- Mn2O3 [R-3, no. 148]: DFT (PBEsol) DOS within ~0.2 eV of EF 0.615 states/eV per atom, max. atomic spin moment ms 2.386 μB [measured: Mn2O3 (Pbca): ordered moment = 3.5 μB (for Mn, 2 K, neutron powder diffraction)]
- Ti5Nb4Al [P4/mmm, no. 123]: DFT (PBEsol) mean atomic volume 16.7 Å³ per atom
- Hg7STe6 [I-4m2, no. 119]: r2SCAN meta-GGA mean atomic volume 34.1 Å³ per atom
- PbCdSTe [R3m, no. 160], -3% (0001) biaxial strain: HSE06 hybrid DFT calculated VBM–CBM gap 0.44 eV
- Ni3Co4 [I4/mmm, no. 139]: PBEsol+DMFT largest screened d-shell local moment in the paramagnetic phase 1.303 μB, highest instantaneous on-site magnetic moment of the d electrons 1.739 μB, ratio of the quasiparticle effective mass to the band mass 3.680
- Zn2GeO4 [R-3], -2% uniaxial strain along [0001]: DFT (PBEsol) lowest zone-centre optic mode frequency (negative when imaginary) 61.72 cm-1
- HfSbO4 [C2/m, no. 12]: rev-vdW-DF2 mean atomic volume 14.3 Å³ per atom
- ZrSnPtS6 [P3m1, no. 156], -0.5% (0001) biaxial strain: DFT-LDA average electron effective mass 0.54 m_0